Calculated properties

InNi2Pd [P4/mmm, No. 123], +2% biaxial strain in (001), no Poisson relaxation by DFT-r2SCAN → mean distance to the nearest neighbour 2.717 Å, shortest distance from In to its first shell of neighbours 2.717 Å, longest distance from In to its first shell of neighbours 2.773 Å
InMnSi [Pnma, No. 62] by DFT-r2SCAN (remark: doubtful) → electron effective mass 1.29 m_e
B2 RhFe [Pm-3m], on the lattice of RhGa by DFT-r2SCAN → mean distance to the nearest neighbour 2.603 Å, mean distance from the Fe site to its 8 nearest neighbours 2.603 Å
Cr3NiN [P-4m2] by DFT-PBEsol → volume 10.3 Å³/atom
C6H6Br2N2O [P-1, No. 2] by r²SCAN0 → computed smallest direct gap 4.333 eV
Ag2AlS2ScTe2 [C2, No. 5], using the Ag2AlGaS2Te2 cell parameters by DFT-HSE06 → computed band gap 1.94 eV
Au6MnZn [C2/m, No. 12] by DFT-r2SCAN → computed band gap 0.00 eV
Al2Si2O7 [Fd-3m] by optB88-vdW → hole mass (harmonic mean over directions) 1.408 m_e
HfMgNi4 [F-43m, No. 216], -2.4% (001) biaxial strain by DFT-r2SCAN → computed band gap 0.00 eV
GeLiZn [P6_3/mmc, No. 194] by r²SCAN+SOC → volume 16.0 Å³/atom [measured: GeLiZn (P-6m2): volume 16.49 Å³/atom (diffraction)]
Ga5NiU [P4/mmm, No. 123] by DFT (LDA) (remark: not the ground state; doubtful) → formation energy -0.32 eV/atom
B3BaLiN6Pb3 [R-3m, No. 166] by DFT-r2SCAN → hole mass (harmonic mean over directions) 0.428 m_e
AlGaPt2Rh [Cmmm, No. 65], +1.2% (100) biaxial strain by DFT-PBEsol → density of states within about 0.2 eV of the Fermi level 0.265 states/eV per atom, energy relative to the unstrained cell 3.730 meV/atom, mean in-plane stress, positive in tension 3.471 GPa
monoclinic Cu2GeS3 by DFT-PBEsol → volume 17.9 Å³/atom
Al4Ca2CuPt [Amm2, No. 38] by DFT-PBEsol → volume 19.0 Å³/atom
TiWPt2Si2 [P21/m] by DFT-r2SCAN → reflectance at 589 nm 50.05 %, refractive index at 589 nm 3.621, extinction coefficient at 589 nm 2.764, refractive index at 193 nm 2.077, extinction coefficient at 193 nm 2.276
beta-MgMoO4 by PET-OMAD-S (machine-learned potential) → volume 13.4 Å³/atom [measured: volume 13.23 Å³/atom (293 K, diffraction)]
STe5Zr4 [C2/m, No. 12] by DFT-HSE06 (remark: doubtful) → density of states within about 0.2 eV of the Fermi level 0.236 states/eV per atom
CGeZr2 MAX phase [P6_3/mmc, No. 194], +0.75% (0001) biaxial strain by DFT-r2SCAN → computed band gap 0.00 eV
CsKSe [P4/nmm, No. 129] by rMS-RPBEl → formation energy -1.06 eV/atom
Au2K2Se4Ti [C222, No. 21] by DFT-r2SCAN → formation energy -0.99 eV/atom
Al2GaO6Sc [P-3m1, No. 164], under uniaxial strain of +1.5% in the [0001] direction by PBE0 → computed band gap 5.92 eV
N3Ti4 [I4/mmm, No. 139] by RPA@r²SCAN → formation energy -1.56 eV/atom
Co8Nb2NiTi [P3m1, No. 156] by SevenNet-0 (machine-learned potential) → elastic constant C44 31.75 GPa, Poisson's ratio (Hill average) 0.391, longitudinal speed of sound in a polycrystal 5.447 km/s, transverse speed of sound in a polycrystal 2.307 km/s, elastic Debye temperature 336.6 K
Br5CsSn2 [I4/mcm, No. 140] by SCAN → computed band gap 2.63 eV [measured: band gap 3.3 eV (powder, diffuse reflectance)]
HfN2W [P-6, No. 174], +1.6% biaxial strain in (10-10), no Poisson relaxation by DFT-HSE06 → density of states within about 0.4 eV of the Fermi level 0.119 states/eV per atom
LiSeAsS [Cm], -1% biaxial strain in the (100) plane by MN12-SX → onset of strong absorption (10 per μm) 1.002 eV, reflectance at 589 nm 38.30 %, refractive index at 589 nm 2.736, extinction coefficient at 589 nm 1.944, refractive index at 193 nm 2.009, extinction coefficient at 193 nm 1.435
C3Pb5Si4 [Pm, No. 6], at 2 GPa by DFT (LDA) → density of states within about 0.4 eV of the Fermi level 0.262 states/eV per atom
Li2CuSbS4 [Pc], -2% biaxial strain in the (001) plane by DFT-HSE06 → onset of strong absorption (10 per μm) 2.505 eV, reflectance at 589 nm 22.33 %, refractive index at 589 nm 2.792, extinction coefficient at 589 nm 0.006, refractive index at 193 nm 2.506, extinction coefficient at 193 nm 0.767
O4SbY [I4_1/amd, No. 141] by MACE-MPA-0 (machine-learned potential) (remark: without LO-TO splitting) → highest zone-center phonon 768 cm-1
AgInSe2 [R3m, No. 160], ordering with Pm symmetry, 50% of pairs unlike by DFT-PBEsol → density of states within about 0.4 eV of the Fermi level 0.177 states/eV per atom, energy relative to the R3m order -0.003 meV/atom
Sn6Cd2TeSe7 [I4/mmm] by DFT-r2SCAN → volume 26.8 Å³/atom